Sc4Al3N7 (space group R-3m) by PET-MAD-S 1.6 (machine-learned potential) → volume 10 A^3/atom
GaBP2 (space group P3m1), +2% biaxial strain in the (0001) plane by SevenNet-0 (machine-learned potential) → volume 16 A^3/atom
RuPd2Ni3Si3 (space group Amm2) by PET-OMat-S (machine-learned potential) → volume 13 A^3/atom
hexagonal CoBC (space group P6̄m2, hexagonal), at a pressure of 6 GPa by DFT-PBE → volume 8 A^3/atom
hexagonal RuHfN₂ (space group P6̄m2, hexagonal) by DFT-PBE → volume 11 A^3/atom
orthorhombic Pt₂Rh₂LaSm (space group Imm2, orthorhombic) by MACE-MPA-0 (machine-learned potential) → volume 19 A^3/atom
TiO₂(B) (space group C2/m, monoclinic), uniaxial strain ε = +1.2% along [010] by DFT-PBE → volume 12 A^3/atom; vs measured: unstrained TiO2 (P42/mnm): volume = 10.41 Å³/atom (diffraction)
orthorhombic ZrCaO₃ (space group Pnma, orthorhombic) by MACE-MPA-0 (machine-learned potential) → volume 13 A^3/atom; vs measured: volume = 12.87 Å³/atom (diffraction)
trigonal Al₆PAs₅ (space group P3m1, trigonal) by GFN1-xTB (tight binding) → volume 22 A^3/atom
perovskite RbMnF3 (space group Pm-3m) by DFT-PBEsol → volume 15 A^3/atom
monoclinic Ta₂NbV₂C₅ (space group Cm, monoclinic) by DFT-PBE → volume 10 A^3/atom
tetragonal PbTiBa₂O₆ (space group P4/mmm, tetragonal), at a pressure of 15 GPa by SevenNet-l3i5 (machine-learned potential) → volume 13 A^3/atom
monoclinic Pb₂Sn₂SSe₃ (space group Pm, monoclinic), at a pressure of 2 GPa by optB88-vdW → volume 28 A^3/atom
hexagonal Pb₂Ru₃La (space group P6/mmm, hexagonal), at a pressure of 6 GPa by DFT-PBEsol → volume 20 A^3/atom
trigonal ordered Si₀.₅Ge₀.₅ (space group P3m1, trigonal), at a pressure of 4 GPa by PET-MAD-S 1.6 (machine-learned potential) → volume 20 A^3/atom
orthorhombic VHfO₄ (space group Cmmm, orthorhombic) by DFT-PBE → volume 11 A^3/atom
trigonal CrMoW₂N₄ (space group P3m1, trigonal) by SevenNet-0 (machine-learned potential) → volume 10 A^3/atom
trigonal ordered Ga₀.₅Al₀.₅P (space group P3m1, trigonal), P3m1 ordered phase, 12% dissimilar pairs by GFN1-xTB (tight binding) → volume 22 A^3/atom
trigonal MoWSe₃Te (space group P3m1, trigonal) by PBE+D3(BJ) → volume 21 A^3/atom
tetragonal CoRu₇ (space group P4/mmm, tetragonal), uniaxial strain ε = +1.6% along [001] by DFT-PBEsol → volume 13 A^3/atom
PtPd3CuAl3 (space group P4mm), -2.4% biaxial strain in the (100) plane by DFT-PBE → volume 14 A^3/atom
EuCr4Tl8 (space group I4/mmm) by PBE+U → volume 25 A^3/atom
orthorhombic Bi₂SnTe₄ (space group Fmmm, orthorhombic) by PET-OMAD-S (machine-learned potential) → volume 34 A^3/atom
orthorhombic Cu₂Co₃ (space group Immm, orthorhombic), uniaxial strain ε = -1.6% along [100] by DFT (LDA) → volume 10 A^3/atom